At the DFT (r2SCAN) level, Mo2Ni intermetallic (space group I4/mcm) shows a density of states N(E) averaged over approximately E_F ± 0.2 eV of 0.993 states/eV per atom.
At the hybrid DFT (HSE06) level, YRh2GeP (space group I4mm) shows a density of states N(E) averaged over approximately E_F ± 0.2 eV of 0.341 states/eV per atom.
According to WC, Pt2Al3 (space group P-3m1) (-2.4% uniaxial strain along [0001]) has a density of states N(E) averaged over approximately E_F ± 0.2 eV of 0.182 states/eV per atom.
According to rVV10, Cu2MnGeS4 (space group I-42m) (under biaxial strain of +2% in the (001) plane, other dimensions fixed) has a density of states N(E) averaged over approximately E_F ± 0.2 eV of 0.118 states/eV per atom, a spin polarization near the Fermi level of 23.31 %, a maximum local spin moment of 4.147 Bohr magnetons, an elastic strain energy of 7.037 meV/atom and a half-trace of the in-plane stress tensor (compression negative) of 2.853 GPa. Measurements on unstrained Cu2MnGeS4 (Pmn21) find an ordered moment of 4.3 μB (for Mn, neutron diffraction).
According to DFT (r2SCAN), CrIr3 intermetallic (space group Pm-3m) (+1.5% [111] uniaxial strain, lateral dimensions fixed) has a density of states N(E) averaged over approximately E_F ± 0.2 eV of 0.679 states/eV per atom, a Fermi velocity averaged over the Fermi surface of 5.956 10⁵ m/s, a spin polarization near the Fermi level of 40.76 %, a maximum local spin moment of 2.449 Bohr magnetons, an elastic strain energy of 6.283 meV/atom and a uniaxial normal stress (compression negative) of 9.446 GPa.
At the DFT (PBEsol) level, SrCaNi2Al6 intermetallic (space group Amm2) shows a density of states N(E) averaged over approximately E_F ± 0.2 eV of 0.507 states/eV per atom.
At the LAK level, the palladium platinum silicide Pd2Pt2Si (space group Cmmm) shows a density of states N(E) averaged over approximately E_F ± 0.2 eV of 0.465 states/eV per atom.
At the DFT (PBEsol) level, Mn7Pt intermetallic (space group P4/mmm) (remark: not the ground state; doubtful) shows a density of states N(E) averaged over approximately E_F ± 0.2 eV of 1.379 states/eV per atom, a spin polarization near the Fermi level of 7.58 % and a maximum local spin moment of 0.939 Bohr magnetons.
According to DFT (LDA), MnNi2Al4 intermetallic (space group R-3m) has a density of states N(E) averaged over approximately E_F ± 0.2 eV of 0.682 states/eV per atom, a spin polarization near the Fermi level of -66.30 % and a maximum local spin moment of 1.635 Bohr magnetons.
According to rSCAN, IrCoAl2 (space group P4/mmm) (on the lattice of IrCoGa2) has a density of states N(E) averaged over approximately E_F ± 0.2 eV of 0.257 states/eV per atom, a Fermi velocity averaged over the Fermi surface of 5.798 10⁵ m/s, a spin polarization near the Fermi level of 44.17 % and a maximum local spin moment of 0.681 Bohr magnetons.
At the WC level, the magnesium copper oxide MgCu2O3 (space group Cmmm) shows a density of states N(E) averaged over approximately E_F ± 0.2 eV of 0.366 states/eV per atom.
According to SCAN, Ru3RhAl4 intermetallic (space group Cmmm) has a density of states N(E) averaged over approximately E_F ± 0.2 eV of 0.594 states/eV per atom.